Simulation summary

* MgZnGeSeS3 in P1: WC average volume per atom 22 Å³ per atom
* Sc2O2Te in P-3m1, No. 164: LAK average volume per atom 16 Å³ per atom
* In2MgSiN4 in I-42m, No. 121: r²SCAN average volume per atom 13 Å³ per atom
* In4GeS3 in I4/mmm, No. 139: HSE06 average volume per atom 22 Å³ per atom
* Ga2Pt2Rh in P-3m1, No. 164: r²SCAN+SOC average volume per atom 15 Å³ per atom
* PdNbGe in P63/mmc, No. 194: optB86b-vdW average volume per atom 16 Å³ per atom
* Zn2TiMg in Fm-3m, No. 225: TPSS average volume per atom 16 Å³ per atom
* scheelite-type calcium molybdate, +1% strain applied along the [001] axis: MACE-MPA-0 (machine-learned potential) average volume per atom 14 Å³ per atom; vs expt.: unstrained CaMoO4 (I41/a): volume 12.98 Å³/atom (diffraction)
* ordered Ba0.25Ca0.75AgSn in C2, No. 5: r²SCAN average volume per atom 26 Å³ per atom
* ordered Ge0.5Sn0.5 in P-6m2, No. 187: r²SCAN average volume per atom 29 Å³ per atom
* VWS2Se2 in P3m1, No. 156: HSE06+D3(BJ) average volume per atom 18 Å³ per atom
* BiCuS2 in Pnma, No. 62, P = 4.5 GPa: PET-MAD-S 1.6 (machine-learned potential) average volume per atom 20 Å³ per atom; vs expt.: BiCuS2 (Pnma) at ambient pressure: volume 21.81 Å³/atom (diffraction)
* SnCdCu2STe3 in Cm, No. 8: r²SCAN average volume per atom 28 Å³ per atom
* ZnTi4 in I4/mmm, No. 139, -1.2% biaxial strain parallel to (100): PBEsol average volume per atom 16 Å³ per atom
* Cu3CrSe4 in P-43m, No. 215: MACE-MPA-0 (machine-learned potential) average volume per atom 23 Å³ per atom
* AlLa3 in Pm-3m, No. 221: r²SCAN average volume per atom 31 Å³ per atom
* TaMoSi2P2 in P4mm: BEEF-vdW average volume per atom 15 Å³ per atom
* CuTaTi in P4/nmm, No. 129, P = 9 GPa: PBEsol average volume per atom 14 Å³ per atom
* AlCuNi in Cmcm, No. 63: LDA average volume per atom 11 Å³ per atom
* Sc3RuRh2Ga3 in P-62m: PBEsol average volume per atom 16 Å³ per atom
* Co3VSi4 in R3, No. 146: PET-OMat-S (machine-learned potential) average volume per atom 12 Å³ per atom
* Sn5Ge2Si3 in Imm2, -1.6% biaxial strain in the (100) plane: PBEsol average volume per atom 27 Å³ per atom
* PbCaSe2 in P4/mmm, No. 123: LDA average volume per atom 26 Å³ per atom
* PbHgMg2 in Fm-3m, No. 225: HSE06 average volume per atom 23 Å³ per atom